Computed values

With PBEsol, we obtain for K6MnTe4 (P63mc) (spins ferromagnetic) a lattice constant a of 10.84 Å, a lattice constant c of 8.301 Å, a density of 3.148 g/cm³ and a mean distance to the nearest neighbour of 3.130 Å. As measured, K6MnTe4 (P63mc) has a = 10.911, c = 8.387 Å (diffraction).
Calculations on Al2CS (R3m) (-3% biaxial strain in the (0001) plane, other dimensions held) with PBE yield a lowest optical phonon at the zone centre (negative if imaginary) of 140.6 cm⁻¹, a mean electronic relative permittivity of 7.077 and a long-wavelength refractive index (mean over directions) of 2.660.
With r2SCAN, we obtain for HgGa2S4 (Ama2) a lattice constant a of 7.771 Å, a lattice constant b of 7.807 Å, a lattice constant c of 10.62 Å, a density of 4.830 g/cm³, a mean distance to the nearest neighbour of 2.309 Å and a shortest distance from S to its first shell of neighbours of 2.219 Å. Measurements on HgGa2S4 (defect chalcopyrite, I-4) find a density of 5 g/cm³.
Calculations on MgLaYO4 (No. 107) with PBE yield a calculated smallest direct gap of 2.911 eV.
With LDA, we obtain for C15 TaCo2 (No. 227) (using the ZrCo2 cell parameters) a magnetic moment of 0.15 μB/atom.
Calculations on ZnSnO3 (No. 12) with PBE yield a volume of 12.8 Å³/atom.
Calculations on RbCaF3 (No. 221) with r2SCAN yield a lowest optical phonon at the zone centre (negative if imaginary) of 65.00 cm⁻¹, a mean electronic relative permittivity of 2.078, a long-wavelength refractive index (mean over directions) of 1.442 and a birefringence (extraordinary less ordinary index) of 0.000.
Calculations on Hf2SSe3 (No. 156) (uniaxial strain ∥ [11-20]: +1.2%) with PET-OMat-S+D3(BJ) (machine-learned potential) yield an energy relative to the unstrained cell of 1.254 meV/atom and a uniaxial stress, positive in tension of 1.373 GPa.
With PBE, we obtain for NiAg (P-6m2) (remark: doubtful) a magnetic moment of 0.10 μB/atom.
With PBEsol, we obtain for Au2PbPSb (No. 38) (uniaxial strain ∥ [010]: +1.2%) a lattice constant a of 11.92 Å, a lattice constant b of 3.562 Å, a lattice constant c of 11.98 Å, a density of 9.848 g/cm³, a mean distance to the nearest neighbour of 2.487 Å and a shortest distance from Sb to its first shell of neighbours of 2.490 Å.
Calculations on kesterite-type Cu2ZnSnSe4 with PBEsol yield a volume of 22.7 Å³/atom. In the lab, Cu2ZnSnSe4 (I-42m) shows a volume of 22.93 Å³/atom (diffraction).
Calculations on In2SnSiO7 (Cm) with HSE06@PBE yield a calculated band gap of 3.70 eV.
With LDA, we obtain for TaVN2 (No. 156) (uniaxial strain ∥ [0001]: -1%) a density of states within about 0.4 eV of the Fermi level of 0.567 states/eV per atom.
Calculations on C (No. 166) (uniaxially strained by +1% along [11-20], zero transverse strain) with LDA yield a lowest optical phonon at the zone centre (negative if imaginary) of 19.13 cm⁻¹.
Calculations on TlHg3O2 (No. 51) with PBE+D3 yield a density of states within about 0.4 eV of the Fermi level of 0.234 states/eV per atom.
With GFN1-xTB (tight binding), we obtain for W3MoS8 (Imm2) (remark: doubtful) an electron effective mass of 0.88 m_e.
Calculations on HfSn3Te8 (No. 166) with MACE-MPA-0 (machine-learned potential) yield a lowest optical phonon at the zone centre (negative if imaginary) of 25.36 cm⁻¹.
With PBE+U, we obtain for TlFePO4 (No. 15) a largest spin moment on one atom of 3.750 μB.
Calculations on Al3InP4 (No. 215) (biaxially strained by +1% in the (001) plane, cell otherwise fixed) with SevenNet-l3i5 (machine-learned potential) yield an energy relative to the unstrained cell of 2.272 meV/atom and a mean in-plane stress, positive in tension of 1.599 GPa.
With MACE-MPA-0 (machine-learned potential), we obtain for LuYO3 (No. 156) (remark: without LO-TO splitting) a highest zone-center phonon of 493 cm-1.
With r2SCAN, we obtain for GeSi7 (No. 146) (-1.5% biaxial strain parallel to (0001)) a calculated band gap of 0.00 eV.
With vdW-DF-C09, we obtain for 1T-PtSe2 (P-3m1) (on the lattice of PtS2) (remark: doubtful: it relaxed to a cell whose proportions differ from the given one's by over 8%) a bulk modulus of 186 GPa.
Calculations on NiO (No. 225) (+2% biaxial strain parallel to (001)) with PBEsol (remark: not the ground state) yield a density of 7.006 g/cm³, a mean distance to the nearest neighbour of 2.014 Å, a shortest distance from Ni to its first shell of neighbours of 2.014 Å, a longest distance from Ni to its first shell of neighbours of 2.096 Å and a strain normal to the (001) plane of -2.007 %. In experiments on unstrained NiO (Fm-3m), the density is 6.79 g/cm³ (298 K).
Calculations on SnGeSi2O8 (No. 1) (uniaxial strain ∥ [001]: +0.75%) with r2SCAN yield a volume of 17.9 Å³/atom.
Calculations on BiTaO4 (No. 88) with MACE-MPA-0 (machine-learned potential) yield a formation energy of -2.38 eV/atom.
With LDA, we obtain for Sn3CdO4 (No. 12) (remark: doubtful: it relaxed to a cell whose proportions differ from the given one's by over 8%) a volume of 15.8 Å³/atom.
Calculations on NaCu3O2 (No. 166) (at a pressure of 2.5 GPa) with HSE06 yield a calculated smallest direct gap of 2.777 eV.
With PBE, we obtain for RbCuTe (No. 129) (+0.5% biaxial strain parallel to (001)) a lattice constant a of 4.746 Å, a lattice constant c of 8.107 Å, a density of 5.032 g/cm³, a mean distance to the nearest neighbour of 3.030 Å, a shortest distance from Cu to its first shell of neighbours of 2.759 Å and a longest distance from Cu to its first shell of neighbours of 2.759 Å.
With PBEsol, we obtain for ScVSn2 (No. 31) (spin-polarized, FM) a lattice constant a of 4.242 Å, a lattice constant b of 7.078 Å, a lattice constant c of 5.477 Å, a density of 6.731 g/cm³ and a mean distance to the nearest neighbour of 2.754 Å.
With PBE, we obtain for Au4Ag2Pd3Sb3 (No. 156) (using the Au4Cu2Pd3Sb3 cell parameters) a mean distance to the nearest neighbour of 2.631 Å and a mean distance from the Ag site to its first shell of neighbours of 2.700 Å.
With HSE06@PBE, we obtain for Bi2O2Se (No. 160) a calculated smallest direct gap of 1.728 eV.
Calculations on Sn2HfSiO8 (C2) (on the lattice of Sn2GeSiO8) with PBE (remark: doubtful) yield a hole mass (harmonic mean over directions) of 4.957 m_e.